{"formula": "SiO2", "sg": "C2", "case": "-0.8% biaxial strain in the (010) plane", "xc": "PBEsol", "mean atomic volume [Å3/atom]": 15.1, "measured": "unstrained SiO2 (P3121): volume 12.56 Å³/atom (diffraction)"}